{"formula": "NbAg", "sg": "P4/nmm", "case": "(001) in-plane biaxial strain of +1%", "xc": "r²SCAN", "volume per atom [Å3/atom]": 18.1}
{"formula": "MgGeO3", "sg": "Cm", "case": "under uniaxial strain of +0.5% in the [100] direction", "xc": "GGA-PBEsol", "remark": "doubtful: the gap is so narrow that the bands may be inverted", "hole effective mass mh* harmonically averaged over directions [m_0]": 3.827}
{"formula": "CrTaO4", "sg": "Cmmm", "xc": "r²SCAN", "remark": "doubtful: it includes the strain energy of another functional's geometry", "enthalpy of formation [eV atom⁻¹]": -2.83}
{"formula": "hexagonal WO3", "sg": "P6/mmm", "xc": "HSE06", "calculated E_gap [eV]": 1.68, "measured": "WO3 (hexagonal, P6/mmm): band gap 2.74 eV (nanostructure, UV-vis diffuse reflectance)"}
{"formula": "Lu2VAl8", "sg": "P4/mmm", "xc": "GGA-PBE", "volume per atom [Å3/atom]": 18.3}
{"formula": "In2Ga3As5", "sg": "C2", "xc": "r2SCAN+SOC", "vt (polycrystal) [km s⁻¹]": 2.671, "θD from elastic constants [K]": 302.6}
{"formula": "Ta2Si6CGe7", "sg": "P3m1", "xc": "GGA-PBEsol", "D_calc [g/cm³]": 5.409, "average nearest-neighbor distance [Å]": 2.310, "lattice parameter a [Å]": 3.714, "c-axis length [Å]": 27.01, "average Ta-site bond length (4 nearest neighbors) [Å]": 2.537}
{"formula": "Ga4AsSb3", "sg": "Cm", "case": "under 1.5 GPa", "xc": "GGA-PBEsol", "volume per atom [Å3/atom]": 26.5}
{"formula": "GaCl2", "sg": "Pnna", "case": "+3% biaxial strain in the (001) plane", "xc": "GGA-PBEsol", "lattice parameter a [Å]": 7.292, "length of lattice vector b [Å]": 9.746, "D_calc [g/cm³]": 2.803, "average nearest-neighbor distance [Å]": 2.324, "minimum first-shell distance around Cl [Å]": 2.187, "longest Cl–neighbour distance in the first coordination sphere [Å]": 2.197, "measured": "GaCl2 (Pnna): a = 7.223, b = 9.721, c = 9.542 Å (diffraction, on the paper's own axes); unstrained GaCl2 (orthorhombic, Pnna): density 2.74 g/cm³ (298 K)"}
{"formula": "Nd2O2Se", "sg": "P-3m1", "case": "(0001) in-plane biaxial strain of -2%", "xc": "GGA-PBEsol", "net spin moment [μ_B/atom]": 1.20}
{"formula": "cubic BaSnO3", "case": "(110) in-plane biaxial strain of +1.2%", "xc": "GGA-PBE", "D_calc [g/cm³]": 6.823, "average nearest-neighbor distance [Å]": 2.264, "minimum first-shell distance around Sn [Å]": 2.093, "longest Sn–neighbour distance in the first coordination sphere [Å]": 2.112, "strain perpendicular to the (110) plane [%]": -0.681, "measured": "unstrained BaSnO3 (perovskite type, Pm-3m): density 7.232 g/cm³ (X-ray cell volume)"}
{"formula": "rock-salt ZnO", "sg": "Fm-3m", "xc": "r²SCAN", "volume per atom [Å3/atom]": 9.8, "measured": "ZnO (P63mc): volume 11.90 Å³/atom (293 K, diffraction)"}
{"formula": "Ga6AlP2As5", "sg": "R3m", "case": "+2% [0001] uniaxial strain, lateral dimensions fixed", "xc": "SevenNet-0 (machine-learned potential)", "strain energy Es [meV atom⁻¹]": 3.116, "axial stress under uniaxial loading (tensile positive) [GPa]": 2.162}
{"formula": "Ti3Co3GeSi2", "sg": "P-6", "xc": "BLYP", "electronic density of states near the Fermi level (within about 0.2 eV) [states/eV per atom]": 0.818, "maximum local spin moment [μB]": 0.001}
{"formula": "Cu2AuBi", "sg": "F-43m", "xc": "r2SCAN+rVV10", "remark": "doubtful: the k-mesh, or the interpolation on it, may be too coarse", "electronic density of states near the Fermi level (within about 0.2 eV) [states/eV per atom]": 0.451, "Fermi velocity averaged over the Fermi surface [10⁵ m/s]": 7.045}
{"formula": "MnCo2Pt3Ni2", "sg": "P4mm", "xc": "MACE-MPA-0 (machine-learned potential)", "enthalpy of formation [eV atom⁻¹]": -0.07}
{"formula": "WMoS2Se2", "sg": "P-6m2", "case": "+3% biaxial strain in the (0001) plane, other dimensions held", "xc": "B3PW91", "calculated E_gap [eV]": 0.84, "measured": "WMoS2Se2 (alloy, P63/mmc): optical gap 1.74 eV (nanostructure, UV-Vis absorbance)"}
{"formula": "Zr3HfO8", "sg": "P-4m2", "case": "(001) in-plane biaxial strain of +0.75%", "xc": "HSE06@PBE", "calculated E_gap [eV]": 6.03}
{"formula": "AgCuAl", "sg": "P3m1", "case": "under uniaxial strain of +2.4% in the [0001] direction", "xc": "MS2", "electronic density of states near the Fermi level (within about 0.2 eV) [states/eV per atom]": 0.303, "Fermi velocity averaged over the Fermi surface [10⁵ m/s]": 9.368}
{"formula": "HfTi2VO8", "sg": "Cmmm", "case": "-1.6% biaxial strain in the (010) plane", "xc": "GGA-PBE", "maximum local spin moment [μB]": 0.817}
{"formula": "beta-tridymite SiO2", "xc": "MACE-MPA-0 (machine-learned potential)", "volume per atom [Å3/atom]": 17.3, "measured": "volume 15.23 Å³/atom (diffraction)"}
{"formula": "Cu3TeS3Cl", "sg": "R3m", "case": "shear strain of +4.5% between the [1-100] and [11-20] directions", "xc": "GGA-PBEsol", "strain energy Es [meV atom⁻¹]": 3.235, "τ [GPa]": 1.178}
{"formula": "Pb", "sg": "Fm-3m", "case": "at 3 GPa", "xc": "r²SCAN", "volume per atom [Å3/atom]": 29.2, "measured": "Pb (Fm-3m) at ambient pressure: volume 30.32 Å³/atom (diffraction)"}
{"formula": "Ge3N4", "sg": "I-43d", "xc": "MACE-MPA-0 (machine-learned potential)", "remark": "without LO-TO splitting", "maximum zone-center phonon frequency (no LO-TO splitting) [cm-1]": 783, "measured": "Ge3N4 (Fd-3m): highest zone-centre phonon 856 cm⁻¹ (powder, Raman spectroscopy)"}
{"formula": "InGa4P2Sb3", "sg": "R3m", "case": "(0001) in-plane biaxial strain of -0.75%", "xc": "GGA-PBEsol", "electronic density of states near the Fermi level (within about 0.2 eV) [states/eV per atom]": 0.030, "strain energy Es [meV atom⁻¹]": 1.316, "average in-plane stress (σxx + σyy)/2 (tensile > 0) [GPa]": -0.999}
{"formula": "BaCaZr2O6", "sg": "Pm", "xc": "SevenNet-l3i5 (machine-learned potential)", "K0 [GPa]": 124}
{"formula": "NaLaTi2O6", "sg": "P4/mmm", "xc": "GGA-PBE", "remark": "doubtful: it includes the strain energy of another functional's geometry", "enthalpy of formation [eV atom⁻¹]": -3.01}
{"formula": "NbWCo6", "sg": "P-6m2", "case": "+2.4% biaxial strain in (0001), no Poisson relaxation", "xc": "AM05", "electronic density of states near the Fermi level (within about 0.2 eV) [states/eV per atom]": 0.984}
{"formula": "TaVO5", "sg": "P2_1/m", "case": "(001) in-plane biaxial strain of +1.2%", "xc": "GGA-PBEsol", "hole effective mass mh* harmonically averaged over directions [m_0]": 2.356, "strain energy Es [meV atom⁻¹]": 2.279, "average in-plane stress (σxx + σyy)/2 (tensile > 0) [GPa]": 2.488}
{"formula": "Mg3Pb5S7Se", "sg": "R3m", "case": "(0001) in-plane biaxial strain of -0.8%", "xc": "PET-MAD-S 1.6 (machine-learned potential)", "strain energy Es [meV atom⁻¹]": 0.954, "average in-plane stress (σxx + σyy)/2 (tensile > 0) [GPa]": -0.808}
{"formula": "CaSrTi2O6", "sg": "Fm-3m", "xc": "GGA-PBE", "remark": "doubtful: it includes the strain energy of another functional's geometry", "enthalpy of formation [eV atom⁻¹]": -3.09}
{"formula": "V2O3", "sg": "R-3m", "case": "(0001) in-plane biaxial strain of -1.6%", "xc": "GGA-PBE", "electronic density of states near the Fermi level (within about 0.2 eV) [states/eV per atom]": 0.438}